Simulation summary

paraelectric lithium tantalate was studied in HSE06, where its theoretical energy gap equals 4.8 eV. Experimentally, LiTaO3 (R3c) has a band gap of 4.8 eV (powder, UV-vis diffuse reflectance).
BaP2O6 (P1) was studied in DD-RSH-CAM with spin-orbit coupling, where its theoretical energy gap equals 10.0 eV.